Q: What does HSEsol give for K2CuP (Cmcm)?
A: The calculated direct band gap is 1.95 eV, the calculated density is 2.81 g/cm³ and the energy relative to the most stable decomposition products is -27 meV atom⁻¹.

Task: estimate the r²SCAN+rVV10 result for Ni3Cr2S6 (R-3).
Answer: calculated direct band gap 0.86 eV

Task: estimate the r²SCAN result for La2MoO6 (P31m).
Answer: calculated direct band gap 3.04 eV
As measured, La2MoO6 (I-42m) has a band gap of 3.65 eV (powder, absorption edge from reflection spectrum).

Task: estimate the r²SCAN result for NaIO4 (P2/c).
Answer: calculated direct band gap 1.97 eV

Task: estimate the HSE06 result for Rb2LiAgCl4 (I-42d).
Answer: calculated direct band gap 4.99 eV

Q: What does HSEsol give for CsNaPdAs2 (Cmcm)?
A: The calculated direct band gap is 1.48 eV, the calculated density is 5.15 g/cm³ and the energy relative to the most stable decomposition products is -9 meV atom⁻¹.

Task: estimate the HSE06 result for Mg2HfTiO6 (R3).
Answer: calculated direct band gap 5.57 eV

Task: estimate the HSE06 result for half-Heusler LiMgBi.
Answer: calculated direct band gap 1.12 eV
Measurements on it find a band gap of 0.4 eV (antifluorite type).